First-principles data

mBEEF predicts that Zn2GePbAs4 (No. 121) has a computed energy gap of 0.00 eV.
r2SCAN+D3(BJ) predicts that C6H14S5 (No. 5) (3 GPa) has a computed energy gap of 3.74 eV.
In experiments on Sn3O4 (P21/c), the band gap is 2.46 eV (powder, nanostructure, UV-vis diffuse reflectance). HSE06 gives Sn3O4 (No. 14) ((100) biaxial strain, ε∥ = +3%, ε⊥ = 0) a computed energy gap of 2.80 eV.
BEEF-vdW predicts that NbVF6 (No. 139) has a computed energy gap of 0.00 eV.
HSE06 predicts that Ag3GeF7 (No. 160) (uniaxially strained by +1.5% along [11-20]) has a computed energy gap of 2.61 eV.
HSE12 gives MnFeCo3PtNi2 (P2/m) a computed energy gap of 0.00 eV.
DD-r2SCANH gives KGaSe2 (No. 122) (using the KInSe2 cell parameters) a computed energy gap of 2.96 eV.
rev-vdW-DF2 predicts that HgMnF6 (No. 12) has a computed energy gap of 1.62 eV.